Relaxed structures from a DFT study of interstitial F in ZrO2 (Pca21)

They can include metastable forms and reference structures, such as a clean host or a free molecule. Learned potentials proposed many of the starting structures, and made any amorphous part.

A periodic cell (FO64Zr32, charge -1), relaxed in r2SCAN with forces of up to 0.15 eV/Å left:
97
Lattice="10.5722 0 0 5.2861 -10.1442 0 5.2861 0 -10.1948" pbc="T T T"
Zr 13.28 -6.297 -10.166
Zr 16.012 -3.891 -10.19
Zr 10.732 -3.881 -10.148
F 11.281 -7.21 -9.273
O 19.944 -9.917 -8.994
O 6.707 -0.033 -8.961
O 14.649 -9.965 -8.933
O 17.308 -5.255 -8.917
O 12.112 -5.061 -8.914
O 9.38 -4.916 -8.909
O 14.688 -4.907 -8.904
O 12.008 -0.184 -8.943
O 16.547 -7.966 -8.363
O 8.659 -7.282 -8.355
O 6.023 -2.839 -8.387
O 8.633 -2.186 -8.38
O 13.955 -2.16 -8.409
O 13.805 -7.261 -8.296
O 11.292 -2.834 -8.348
Zr 18.343 -8.981 -7.675
Zr 15.703 -6.259 -7.652
Zr 7.793 -3.904 -7.659
Zr 10.416 -1.17 -7.663
Zr 5.152 -1.116 -7.691
Zr 13.118 -3.839 -7.632
Zr 13.053 -8.978 -7.519
Zr 10.408 -6.365 -7.505
O 11.089 -8.31 -7.25
O 9.145 -9.991 -6.416
O 14.464 -9.984 -6.37
O 6.507 -5.276 -6.383
O 11.833 -5.323 -6.354
O 9.165 -4.912 -6.377
O 14.464 -4.883 -6.368
O 11.805 -0.198 -6.394
O 6.597 -0.38 -6.348
O 4.577 -2.212 -5.875
O 7.259 -7.976 -5.829
O 15.191 -7.253 -5.832
O 7.266 -2.967 -5.787
O 12.506 -2.906 -5.8
O 9.875 -2.215 -5.817
O 12.73 -8.111 -5.48
O 9.86 -7.13 -5.546
Zr 10.801 -8.931 -5.189
Zr 16.029 -8.971 -5.122
Zr 8.053 -6.248 -5.062
Zr 13.408 -6.249 -5.073
Zr 5.455 -3.88 -5.116
Zr 10.74 -3.929 -5.104
Zr 8.1 -1.223 -5.089
Zr 13.396 -1.192 -5.123
O 9.365 -9.954 -3.881
O 11.99 -0.213 -3.863
O 14.645 -9.969 -3.844
O 6.689 -5.251 -3.798
O 11.99 -5.267 -3.805
O 9.332 -4.853 -3.797
O 14.638 -4.874 -3.822
O 6.705 -0.192 -3.823
O 5.985 -7.964 -3.329
O 13.913 -7.209 -3.25
O 5.986 -2.871 -3.29
O 11.278 -2.906 -3.282
O 3.351 -2.189 -3.286
O 11.239 -7.968 -3.201
O 8.586 -7.221 -3.209
O 8.624 -2.2 -3.247
Zr 7.785 -8.978 -2.622
Zr 13.031 -8.924 -2.598
Zr 5.112 -6.264 -2.562
Zr 5.131 -1.163 -2.578
Zr 10.402 -1.213 -2.599
Zr 10.371 -6.26 -2.533
Zr 7.75 -3.898 -2.529
Zr 13.05 -3.887 -2.545
O 9.145 -9.964 -1.305
O 14.427 -9.984 -1.332
O 11.77 -5.257 -1.261
O 3.85 -4.892 -1.264
O 1.216 -0.23 -1.327
O 6.505 -0.18 -1.29
O 6.458 -5.274 -1.236
O 9.095 -4.899 -1.24
O 7.236 -8.007 -0.867
O 4.452 -7.366 -0.903
O 12.481 -7.954 -0.709
O 9.829 -7.249 -0.661
O 1.939 -2.878 -0.726
O 7.202 -2.861 -0.743
O 4.574 -2.18 -0.721
O 9.865 -2.198 -0.743
Zr 5.421 -9.002 -0.173
Zr 10.724 -8.959 -0.024
Zr 13.392 -6.26 -0.007
Zr 2.814 -1.17 -0.008
Zr 8.086 -1.179 -0.043
